Simulation summary

CsLiPbF6 (space group P312); GGA-PBEsol; volume per atom: 19.1 Å3/atom
MgTeO₄ (space group I4̄); SevenNet-0 (machine-learned potential); ΔEf: -1.48 eV atom⁻¹
BP (space group P6̄m2); LDA; volume per atom: 10.0 Å3/atom; vs experimental value: BP (F-43m): volume 11.68 Å³/atom (diffraction)
FrYSe2 (space group R-3m), +0.8% uniaxial strain along [11-20]; r2SCAN+SOC; calculated band gap: 2.10 eV
HfRu2P2 (space group I4/mmm); GGA-PBEsol; c33: 418.7 GPa; c44: 61.14 GPa; ν_VRH: 0.323; polycrystalline longitudinal sound velocity: 5.953 km s⁻¹; shear sound speed (polycrystalline): 3.045 km s⁻¹; Debye temperature from elastic wave velocities: 418.5 K
Heusler Co₂MnGa, ε = +4.5% along [111], all other strain components zero; LDA; calculated band gap: 0.00 eV; vs experimental value: unstrained Co2MnGa (L2_1 full Heusler, Fm-3m): band gap 0 eV (metallic, no gap)
Cd₂Zn₃S₃Se₂ (space group Imm2), +3% isotropic strain within the (010) plane; LDA; strain energy: 14.87 meV/atom; half-trace of the in-plane stress tensor (compression negative): 3.551 GPa
Ca₄S₃Se (space group Pm3̄m); r²SCAN (remark: without LO-TO splitting); highest Γ-point phonon frequency: 235 1/cm
WSi (space group P4/nmm); r2SCAN-L; volume per atom: 14.1 Å3/atom
Ga₃AsSb₂ (space group Imm2); PET-MAD-S 1.6 (machine-learned potential); mean κ_lat (T = 300 K): 22.11 W/m·K; mean phonon thermal conductivity κph at 300 K, excluding phonon-isotope scattering: 22.52 W/m·K
Sr₂La₂Ag₂SeS₅ (space group Cm); r²SCAN; ΔEf: -1.87 eV atom⁻¹
AuCuGaAl (space group Cmme); r²SCAN; volume per atom: 15.8 Å3/atom
BaZn₂GeSn (space group I4mm); optPBE-vdW; density of states within about 0.2 eV of the Fermi energy: 0.266 states/eV per atom
IrRh₂P₃I₅Cl (space group Cm); vdW-DF-cx (remark: doubtful: it includes the strain energy of another functional's geometry); ΔEf: -0.50 eV atom⁻¹
Ag₄SiGeS₆ (space group Cm); r²SCAN; volume per atom: 21.7 Å3/atom
Cs₂ScO₆Cl (space group Fm3̄m); LDA; volume per atom: 13.4 Å3/atom